rutile germanium dioxide (1 1 0) surface, film thickness 15.6 Å
functional: PBE
theoretical band gap: 1.7 eV
measured: bulk GeO2 (rutile, P42/mnm): band gap = 4.68 eV

Pt6TaGeSi (P-6)
functional: PBEsol
remark: doubtful: the cell and its end members may not have kept one structure
energy of mixing from Pt6Ge2Si and Pt6Ta2Si in the P-6 structure: 49.03 meV/atom

Ni2CdO4 (I41/a)
functional: PBEsol
density of states within about 0.4 eV of the Fermi level: 0.335 states/eV per atom
spin polarisation near the Fermi level: 53.77 %
largest spin moment on one atom: 0.693 μB

monoclinic lanthanum borate (0 1 0) surface, film thickness 10.3 Å
functional: CHGNet 0.3.0 (machine-learned potential)
surface energy: 0.8 J/m2

low cristobalite (silica), (0 0 1) face, film thickness 15.5 Å
functional: HSE06@PBE
theoretical band gap: 5.8 eV
measured: bulk SiO2 (quartz, P3121): band gap = 9.3 eV (single crystal, 298 K, indirect)

VNbN2 (11-20) surface (P3m1), film thickness 7.8 Å
functional: PBE
work function: 3.9 eV

Ga2AlP3 (P3m1), Ga_i×, simulation box of 36 atoms
functional: rSCAN
theoretical widest gap near the Fermi level: 1.348 eV
theoretical gap between filled and empty levels: 0.000 eV

InGaSc2O6 (Cm)
functional: MACE-MPA-0 (machine-learned potential)
highest zone-centre vibration of the computed cell: 663.6 cm⁻¹

Nb2SnPtS8, two-dimensional crystal
functional: RPBE
work function: 5.4 eV

zinc-blende hafnium carbide (1 1 0) surface, film thickness 7.1 Å
functional: LDA
ionization potential: 3.3 eV

Sb8SeS11 (Pm)
functional: MACE-MPA-0+D3(BJ) (machine-learned potential)
volume: 24 Å³/atom

SnGe (P63mc)
functional: GFN1-xTB (tight binding)
bulk modulus: 65 GPa

CsVBr3 (P63/mmc), Vac_V×, simulation box of 30 atoms
functional: HSE06
remark: not the ground state
theoretical widest gap near the Fermi level: 1.307 eV
theoretical gap between filled and empty levels: 0.980 eV
net spin moment of the cell: 13 μB
largest spin moment on one atom: 2.639 μB

CdTe (cadmium telluride), V_Cd×, simulation box of 32 atoms
functional: PBE
remark: doubtful: the moment doesn't fit the electron count, so bands are partly filled on this k-mesh
theoretical widest gap near the Fermi level: 0.699 eV
theoretical gap between filled and empty levels: 0.000 eV
measured: undoped CdTe (F-43m): band gap = 1.45 eV (298 K)

L12 Ni3Pt (1 1 1) surface, film thickness 6.2 Å
functional: PBEsol
surface energy: 2.1 J/m2

Au2Ag3Pd3In2 (Pm)
functional: SevenNet-l3i5 (machine-learned potential)
volume: 18 Å³/atom

hexagonal close-packed nickel
functional: SevenNet-0 (machine-learned potential)
volume: 11 Å³/atom
measured: Ni (Fm-3m): volume = 10.94 Å³/atom (diffraction)

FePdSi2 (0 0 1) surface (P21), film thickness 14.0 Å
functional: r²SCAN
remark: doubtful
work function: 4.7 eV

wurtzite InN (P63mc), Pb substituting for In, 25% Pb
functional: HSE06
theoretical gap between filled and empty levels: 0.000 eV

3R-molybdenum disulfide, two-dimensional crystal, thickness of 3 layers
functional: LDA (VWN)
theoretical smallest direct gap: 1.612 eV

Ge3Si5 (Cmm2), V_Si× (site 3 of 3), Ge-rich environment, 32 atoms per supercell
functional: optB86b-vdW
remark: doubtful: it includes the strain energy of another functional's geometry
formation energy: 2.7 eV

Eu2GaAl3 (R-3m)
functional: PBEsol
lattice constant a: 5.575 Å
lattice constant c: 13.79 Å

Sn2GeSSe5, In_Sn (next to 2 S and 4 Se) in a sheet, In doping level: 7.14%
functional: PBE
remark: doubtful
net spin moment of the cell: 0.114 μB
largest spin moment on one atom: 0.009 μB

MnBi2P2I2 (R-3m), two-dimensional crystal, layer count 1
functional: rev-vdW-DF2
largest spin moment on one atom: 4.070 μB

Al2AsSb (R3m), (11-20) surface, 8.5 Å film
functional: LAK
electron affinity: 3.9 eV

Al3InN4 (Cm), (010) surface, 8.0 Å film
functional: vdW-DF-cx
ionization potential: 5.4 eV

Al5P3As2 (R3m), Sn substituting for As (site 1 of 2), 1 in 6
functional: r2SCAN+rVV10
remark: doubtful: the moment doesn't fit the electron count, so bands are partly filled on this k-mesh
net spin moment of the cell: 0.555 μB
largest spin moment on one atom: 0.186 μB

luzonite AlGa3As4 (P-43m)
functional: PET-OMat-S+D3(BJ) (machine-learned potential)
bulk modulus: 68 GPa

RuRh (0 0 1) surface (C2/m), film thickness 16.5 Å
functional: r²SCAN
theoretical band gap: 0.0 eV

Ti2CN (R-3m)
functional: PBEsol
lattice constant a: 3.002 Å
lattice constant c: 14.76 Å

GaAl2As3 (11-20) surface (P3m1), film thickness 10.0 Å
functional: HSE06@PBE
ionization potential: 5.6 eV

InAl3O6 (R3), V_In×, 40-atom cell, chemical potentials of the pure elements
functional: PBEsol
formation energy: 7.9 eV